Simulation summary

- HfZnO3 [R32, #155], uniaxial strain ε = +2.25% along [0001]: PBE+U calculated band gap 3.78 eV
- Ga2Al4NAs5 [P3m1, #156]: HSE06 calculated band gap 0.43 eV
- CdSiS3, freestanding sheet: HSE06 calculated band gap 0.00 eV
- SnMgSeTe [P3m1, #156]: GLLB-SC calculated band gap 0.77 eV
- tetragonal FeTe [P4/nmm]: rev-vdW-DF2 calculated band gap 0.00 eV
- In4GaAlP6 [Cm], +3% uniaxial strain along [100], other dimensions held: PBE calculated band gap 0.56 eV
- GeBi2SeTe3, freestanding sheet: LDA (VWN) calculated band gap 0.51 eV
- Na4BrCl3 [Pm-3m, #221], +4.5% isotropic strain within the (001) plane: r2SCAN+D3(BJ) calculated band gap 5.50 eV
- InAlP2 [F-43m, #216]: HSE06@PBE calculated band gap 1.96 eV [measured: Al0.5In0.5P (alloy, F-43m): smallest direct gap 2.69 eV (film, 5 K)]
- ZrSe [Fm-3m], on the lattice of TbSe: HSE06 calculated band gap 0.00 eV
- wurtzite zinc oxide: GW (G0W0 from PBE) calculated band gap 2.02 eV [measured: band gap 3.2 eV (bulk)]
- CoNi4Si10 [I4/m, #87], +2% isotropic strain within the (001) plane: r²SCAN calculated band gap 0.00 eV